Computed values

Compound  Symmetry  Case  Theory  Remark  Result  experiment
Cd$_{2}$Zn$_{3}$S$_{2}$Se$_{3}$  No. 160  -  r2SCAN+D4  -  hole mass (harmonic mean over directions) 0.410 m_e  -
Rb$_{2}$AgBiCl$_{6}$(100)  No. 87  film thickness 14.6 Å  HISS  -  ionization energy 7.1 eV  -
In$_{6}$P$_{2}$As$_{3}$Sb  No. 5  In$_{As}^{0}$ (site 3 of 3), vs. pure elements, 36 atoms/cell  HSE  doubtful: it includes the strain energy of another functional's geometry  formation energy 2.4 eV  -
Zr$_{3}$Nb$_{2}$MoN$_{6}$  No. 187  -  GGA-PBEsol  -  density of states within about 0.4 eV of the Fermi level 0.435 states/eV per atom  -
Rh$_{2}$AgSn$_{2}$(100)  No. 127  film thickness 11.3 Å  r²SCAN  -  density of states within about 0.2 eV of the Fermi level 0.516 states/eV per atom  -
TaS2  R-3m  Ge substituting for S (site 1 of 2), 6.25% Ge  HSE  -  density of states within about 0.4 eV of the Fermi level 0.362 states/eV per atom  -
L12 NbRh$_{3}$  -  -  GGA-PBEsol  -  density of states within about 0.2 eV of the Fermi level 0.551 states/eV per atom; mean Fermi velocity 5.320 10⁵ m/s  -
CdZnSeTe  No. 31  In$_{Zn}$, 1 in every 8 substituted  HSE  -  substitution energy 1.3 eV  -
FePd3Cu  Cmcm  (001) surface, 7.7 Å film  HSE  -  calculated band gap 0.0 eV  -
SiP  No. 160  two-dimensional (2D) nanosheet, layer count 4  HSE06+D3  -  calculated smallest direct gap 2.582 eV  bulk SiP (Cmc21): band gap = 1.71 eV
PbSnSe$_{2}$  -  Se$_{Pb}^{0}$ in a sheet, vs. pure elements, 36 atoms/cell  HSE  doubtful: it includes the strain energy of another functional's geometry  formation energy 1.6 eV  -
L12 NbRu$_{3}$  No. 221  Gd$_{Nb}$, 1 in every 8 substituted  HSE  doubtful: it includes the strain energy of another functional's geometry  substitution energy 2.0 eV  -
ScMnGe(001)  No. 129  film thickness 20.2 Å  optB86b-vdW  -  work function 3.4 eV  -
SrCaAg$_{2}$As$_{2}$(11$\bar{2}$0)  No. 164  film thickness 11.1 Å  HSE  doubtful: it includes the strain energy of another functional's geometry  surface energy 0.8 J/m2  -
Mg$_{2}$InVO$_{6}$  No. 146  v$_{V}^{0}$, 40 atoms per supercell  PBEsol+U  -  calculated widest gap near the Fermi level 1.863 eV; calculated gap between filled and empty levels 0.089 eV  -
Pd6Au5In  Immm  neutral Pd vacancy (next to 7 Au, 1 In and 4 Pd), 36-atom cell, from the pure elements  r²SCAN  -  formation energy 1.0 eV  -